dimanganese boride (#140)
functional: r²SCAN
lattice constant a: 5.022 Å
lattice constant c: 4.070 Å
density: 7.811 g/cm³
mean distance to the nearest neighbour: 2.110 Å
lab value: a = 5.148, c = 4.208 Å (CuAl2 type, X-ray diffraction), density 7.2 g/cm³ (CuAl2 type, directly measured, not X-ray, direct density measurement)

O4SbY (#88)
functional: r²SCAN
remark: doubtful
hole mass (harmonic mean over directions): 4.497 m_e

iron palladium (#141), +1% biaxial (001) strain at constant perpendicular cell length
functional: r²SCAN
net magnetic moment: 1.77 μB/atom
lab value: unstrained Fe0.5Pd0.5 (alloy, Fm-3m): saturation moment per atom 1.604 μB

LaMgNi2Zn2 (#164)
functional: SevenNet-0 (machine-learned potential)
volume: 17.9 Å³/atom

Zr2MoAg (P4/mmm)
functional: GGA-PBEsol
volume: 18.8 Å³/atom

chalcopyrite copper aluminum diselenide
functional: r²SCAN
volume: 21.6 Å³/atom
lab value: volume 21.54 Å³/atom (diffraction)

Ge5SSe3Te (#160), ε_biax = -1% in the (0001) plane
functional: HSEsol
theoretical smallest direct gap: 0.623 eV

CaO8SnSrTi2 (#8)
functional: HSE
theoretical smallest direct gap: 4.826 eV